Calculated properties

formula; space group; theory; remark; result; observed
rhombohedral Rb6Sr6Lu6Ag2SnTe7O42; R-3, #148; DFT-r2SCAN; -; formation energy -2.3 eV/atom; -
tetragonal ZnIn2SnSb4; I-4, #82; r2SCAN+rVV10; -; "density 5.70 g/cm³; energy above competing phases 4 meV/atom; cohesive energy 2.84 eV/atom"; -
triclinic Cu3NiO5; P-1, #2; r2SCAN+U; the magnetic order is undecided; magnetic moment 0.0 μB/atom; -
orthorhombic NaTa3O6; Immm, #71; r2SCANh; -; volume 12 Å³/atom; -
trigonal ZnNiSb2S5; P3m1, #156; r2SCAN+rVV10; -; "largest atomic moment 1.05 μB; magnetisation 0.01 T; size of the spin polarisation at Fermi level 2 %; lead of parallel spins over the best other order -17 meV per magnetic atom"; -
monoclinic K3SnOF5; P2_1, #4; DD-RSH-CAM with spin-orbit coupling; -; theoretical excess of the least direct gap over the band gap by DD-RSH-CAM 0.00 eV; -
rhombohedral CsRb3MgCr3Cl12; R-3, #148; DFT-HSE06; -; theoretical band gap 2.1 eV; -
CON2S2; C2/c; DFT-HSE06; -; theoretical least direct gap 1.57 eV; -
triclinic CrHfTiO7; P-1, #2; r2SCAN+rVV10; -; theoretical band gap 2.6 eV; -
tetragonal CoPdZrO6; P4_2nm, #102; r2SCAN+U; -; magnetic moment 0.0 μB/atom; -
Ti7Mn8Ga; Pm-3m; DFT-r2SCAN; -; "largest atomic moment 2.45 μB; magnetisation 0.52 T; size of the spin polarisation at Fermi level 43 %"; -
orthorhombic CuSc2TaN4; Pbcn, #60; DFT-r2SCAN; -; "density 6.77 g/cm³; energy above competing phases 40 meV/atom; cohesive energy 6.36 eV/atom"; -
tetragonal ScGa5As; P4/nmm, #129; DFT-r2SCAN; -; magnetic moment 0.0 μB/atom; -
monoclinic Y3S5; P2_1, #4; r2SCAN+rVV10; -; "density 4.20 g/cm³; energy above competing phases 23 meV/atom; cohesive energy 5.81 eV/atom"; -
monoclinic Gd2VO5; P2_1/c, #14; r2SCAN+U; -; "largest atomic moment 6.85 μB; magnetisation 0.00 T; lead of parallel spins over the best other order -3 meV per magnetic atom"; -
Li2Ru2Ge2B; Cmcm; DFT-r2SCAN; -; volume 13 Å³/atom; -
rhombohedral TaSb7Se13; R3m, #160; r2SCAN+rVV10; -; bulk modulus 15 GPa; -
YIrO4; P21/c; DFT-HSE06; -; theoretical least direct gap 1.30 eV; -
orthorhombic TcMn2C; Pnma, #62; DFT-PBEsol; -; magnetic moment 0.0 μB/atom; -
monoclinic MnFe4W3O16; C2, #5; r2SCAN+U; -; magnetic moment 0.0 μB/atom; -
orthorhombic SrZnTe2; Pnma, #62; DFT-r2SCAN; -; volume 34 Å³/atom; -
triclinic GeIrO3; P-1, #2; DFT-r2SCAN; the magnetic order is undecided; "largest atomic moment 0.07 μB; magnetisation 0.00 T; size of the spin polarisation at Fermi level 2 %; lead of parallel spins over the best other order 0.0 meV per magnetic atom"; -
tetragonal Sc2Fe3Si3; P4/nmm, #129; DFT-r2SCAN; -; formation energy -0.5 eV/atom; -
rhombohedral Ca7Ru2O12; R32, #155; DFT-r2SCAN; -; formation energy -2.6 eV/atom; -
monoclinic BaIrTe3; C2/c, #15; DFT-r2SCAN; -; formation energy -1.0 eV/atom; -
orthorhombic Fr4SrCdPo4; I222, #23; r2SCAN+rVV10; -; theoretical band gap 1.5 eV; -
monoclinic Y2RuO5; P2_1/c, #14; DFT-r2SCAN; the magnetic order is undecided; magnetic moment 0.2 μB/atom; -
rhombohedral Hf2PNS; R-3m, #166; r2SCAN+rVV10; -; formation energy -1.7 eV/atom; -
La2ZnNiS5; Cmc21; r2SCAN+rVV10; -; "density 5.06 g/cm³; energy above competing phases 50 meV/atom; cohesive energy 5.07 eV/atom"; -
monoclinic BiMnSiO5; C2/c, #15; DFT-HSE06; -; "largest atomic moment 3.24 μB; magnetisation 0.00 T; lead of parallel spins over the best other order -4 meV per magnetic atom"; -
famatinite-type In0.25Ga0.75N; -; DFT-HSE06; -; theoretical least direct gap 2.15 eV; In0.25Ga0.75N (alloy, wurtzite, P63mc): band gap = 2.71 eV (film, spectroscopic ellipsometry)
monoclinic NiAs2S4; P2_1/c, #14; r2SCAN+rVV10; -; formation energy -0.2 eV/atom; -